Simulation summary

Compound & Space group & System & Functional & Remark & Result & measured \\
\hline
Hf4GeC2P & P-6m2 & - & LAK & - & average volume per atom 15.8 Å³ per atom & - \\
triclinic Mg4SiGe3N8 & P1, no. 1 & - & HSE06+BSE & - & 589 nm refractive index with excitonic contributions included 2.264 & - \\
orthorhombic Si2Ge3C & Imm2, no. 44 & +1% biaxial strain in the (001) plane & SCAN & - & N(E) within ~0.2 eV of EF 0.026 states/eV per atom & - \\
rhombohedral BaGe2 & R-3m, no. 166 & on the lattice of SrGe2 & HSEsol & - & computed VBM–CBM gap 0.00 eV & unstrained BaGe2 (orthorhombic, Pnma): band gap 1.0 eV \\
rhombohedral ordered CuS0.5Te0.5 & R3m, no. 160 & - & PET-MAD-S 1.6 (machine-learned potential) & without LO-TO splitting & highest phonon wavenumber at q = 0 (without LO–TO splitting) 340 1/cm & - \\
tetragonal NbTiC2 & P4/mmm, no. 123 & - & WC & - & N(E) within ~0.2 eV of EF 0.325 states/eV per atom; average electron speed at the Fermi level 6.209 10⁵ m/s & - \\
RbNaMg2As2 & P4mm & - & PET-OMat-S (machine-learned potential) & - & lowest optical phonon frequency at Γ (imaginary shown as negative) 68.48 1/cm & - \\
orthorhombic NiCu3 & Cmmm, no. 65 & - & PBEsol & - & ΔHf 0.01 eV per atom & - \\
tetragonal RbSrSb & P4/nmm, no. 129 & - & PET-OMat-S (machine-learned potential) & without LO-TO splitting & highest phonon wavenumber at q = 0 (without LO–TO splitting) 132 1/cm & - \\
orthorhombic Nb2CN & Pmma, no. 51 & - & HSEsol & - & computed VBM–CBM gap 0.00 eV & - \\
hexagonal AlScGa & P63/mmc, no. 194 & - & HSE06 & - & average volume per atom 18.1 Å³ per atom & - \\
orthorhombic Pd2B & Pnnm, no. 58 & +2% uniaxial strain along [001] & PBEsol & - & average volume per atom 12.5 Å³ per atom & unstrained Pd2B (Pnnm): volume 12.47 Å³/atom (diffraction) \\
monoclinic Ti2Zr4B3C & C2, no. 5 & - & PET-OMAD-S (machine-learned potential) & - & ΔHf -0.44 eV per atom & - \\
Ca2CdO3 & Immm & - & PBEsol & - & speed of sound (shear waves, polycrystal) 3.650 km s⁻¹; elastic Debye temperature θD 509.7 K & - \\
LuAu2GaS4 & I-4 & - & PET-OMat-S (machine-learned potential) & without LO-TO splitting & highest phonon wavenumber at q = 0 (without LO–TO splitting) 325 1/cm & - \\
orthorhombic Ti2WGe2Si4 & C222, no. 21 & - & PET-MAD-S 1.6 (machine-learned potential) & - & average volume per atom 14.2 Å³ per atom & - \\
tetragonal ordered Sn0.25Ge0.125Si0.625 & P-42m, no. 111 & - & SCAN & - & average electron effective mass 0.14 m_e & - \\
orthorhombic Pt5Ga & Cmmm, no. 65 & - & PBEsol & - & bulk modulus 261 GPa & - \\
tetragonal TlCdF2Cl & P4mm, no. 99 & - & HSE06+BSE & - & ground-state direct-exciton binding energy 0.687 eV; lowest dipole-allowed exciton energy 3.888 eV; 589 nm refractive index with excitonic contributions included 2.001 & - \\
trigonal HfMoTi2S8 & P3m1, no. 156 & - & r²SCAN+rVV10 & without LO-TO splitting & highest phonon wavenumber at q = 0 (without LO–TO splitting) 396 1/cm & - \\
tetragonal Sc2Si & I4/mcm, no. 140 & - & PBEsol & - & C33 110.9 GPa; C44 63.27 GPa; Poisson's ratio (Hill) 0.290; vL (polycrystal) 6.569 km s⁻¹; speed of sound (shear waves, polycrystal) 3.574 km s⁻¹; elastic Debye temperature θD 439.2 K & - \\
rhombohedral CaZnAl2 & R-3m, no. 166 & - & LDA & - & average volume per atom 20.4 Å³ per atom & - \\
rhombohedral LaHfAs2 & R-3m, no. 166 & - & r²SCAN & - & ρ(300 K) 22.2 μΩ·cm & - \\
orthorhombic TiWTaC3 & Imm2, no. 44 & - & PBEsol+DMFT & - & largest persistent d-electron local moment in the paramagnet 0.085 Bohr magnetons; highest instantaneous on-site magnetic moment of the d electrons 1.508 Bohr magnetons; quasiparticle mass enhancement factor m*/mb 1.028 & - \\